DFT-r2SCAN predicts that SrPdIn2 (space group No. 63) has a formation energy of -0.70 eV per atom.
DFT-HSE06 predicts that Cu2CdO4 (space group No. 141) has a theoretical least direct gap of 2.71 eV and a theoretical band gap with spin-orbit coupling of 2.41 eV.
DFT-r2SCAN gives Li8MgNi (space group No. 99) a volume of 19.2 Å³ per atom.
the study of a defect (r2SCAN+rVV10, against HSE06's band edges) predicts that H_i in GaB4As5 (space group No. 82) has a defect's formation energy in mid-gap, under the growth that favours it of 2.42 eV.
DFT-PBEsol predicts that the (110) facet of Zn12As7Te2 (space group No. 12) has a surface energy of 0.46 J/m².
DFT-r2SCAN gives HgIn3Ge3SbO14 (space group R-3m) a density of 7.57 g/cm³, an energy above competing phases of 34 meV/atom and a cohesive energy of 4.44 eV/atom.
DFT-r2SCAN gives Zr7Nb6N15 (space group No. 12) a net magnetic moment of 0.00 μB per atom.
DFT-r2SCAN gives AlZr2SiTe2 (space group No. 115) a mean surface energy of the equilibrium shape of 0.41 J/m², a share of the equilibrium shape on its main form of face of 72 %, a flatness of the equilibrium shape of 5.84, an elongation of the equilibrium shape of 1, a sphericity of the equilibrium shape of 0.59 and a formation energy of a 5 nm particle of -0.685 eV per atom.
r2SCAN+D4 gives Bi3SbS6 (space group P21/m) a bulk modulus of 38 GPa.
DFT-r2SCAN predicts that CdZnAlAsSe2 (space group No. 3) has a net magnetic moment of 0.00 μB per atom.
DFT-HSE06 predicts that Bi8In3IrTa3SbO28 (space group No. 1) has a formation energy of -1.66 eV per atom.
r2SCAN+rVV10 predicts that Rh2InAl (space group No. 225) has a formation energy of -0.76 eV per atom.
r2SCAN+rVV10 predicts that Cs2CuVSe4 (space group No. 70) has a net magnetic moment of 0.00 μB per atom.
r2SCAN+rVV10 gives Gd2YO3ClF2 (space group No. 164) a bulk modulus of 69 GPa.
r2SCAN+rVV10 gives In25Se24 (space group No. 12) a volume of 30.2 Å³ per atom.
DD-r2SCANH with spin-orbit coupling predicts that NaLiCuP (space group No. 31) has a theoretical band gap of 1.58 eV.
RPBE predicts that the (11-22) facet of Ta2Co3Ga (space group No. 194) has an adsorption energy of N by RPBE of -1.88 eV.
DFT-HSE06 predicts that BaGaAsO (space group No. 63) has a theoretical least direct gap of 0.88 eV and a theoretical band gap with spin-orbit coupling of 0.87 eV.
r2SCAN+rVV10 gives Sr6Bi3O (space group No. 36) a bulk modulus of 27 GPa.
r2SCAN+rVV10 predicts that the (21-30) facet of Pt3AgSn4 (space group No. 194) has a surface energy of 1.27 J/m².
DFT-r2SCAN gives the (10-17) facet of Ba2AgP (space group No. 166) a surface energy of 0.37 J/m².
DFT-r2SCAN gives Cd2TiSn2O8 (space group No. 12) a formation energy of -1.97 eV per atom.
the study of a defect (r2SCAN, against HSE06's band edges) gives H_i in Li2Ca2MgSn2Te6 (space group No. 160) a defect's formation energy in mid-gap, under the growth that favours it of 1.46 eV.
DFT-r2SCAN gives the (02-21) facet of LaMg2Ni9 (space group No. 166) an adsorption energy of H by r2SCAN of -0.85 eV, an adsorption energy of CO by r2SCAN of -2.59 eV and an adsorption energy of H less that of CO by r2SCAN of 1.74 eV.
the study of doping limits (r2SCAN, against HSE06's band edges) predicts that BaBi2O6 (space group P63/mcm) has a n-type doping limit below the conduction-band bottom of -0.97 eV and a p-type doping limit above the valence-band top of 1.15 eV.
DFT-r2SCAN gives interstitial He in Ca2Sc8N9 (space group R-3m) a change of the cell's net moment with one He atom added of 0.00 μB.
DFT-r2SCAN predicts that the (001) surface of HfZrFe4Si2 (space group P4/mmm) (no spin) (remark: may be polar) has a surface energy of 2.82 J/m².
DFT-r2SCAN predicts that LuP2O2N3 (space group P21/c) has a shear modulus of 62 GPa and a Young's modulus of 161 GPa.
DFT-r2SCAN gives H_i in yttrium orthoaluminate (space group No. 206) a binding energy of one added H atom of -2.67 eV, a volume that one added H atom takes up of 5.1 Å³ and a change of the cell's net moment with one H atom added of 1 μB.
DFT-r2SCAN gives palladium diarsenide (space group No. 205) a volume of 18.3 Å³ per atom. Experimentally, PdAs2 (Pa-3) has a volume of 17.87 Å³/atom (diffraction).
DFT-HSE06 predicts that luzonite-type In3GaAs4 (space group No. 215) has a formation energy of -0.36 eV per atom.
G0W0 with spin-orbit coupling gives Li2BeZnGa2As4 (space group No. 115) a theoretical band gap of 1.54 eV.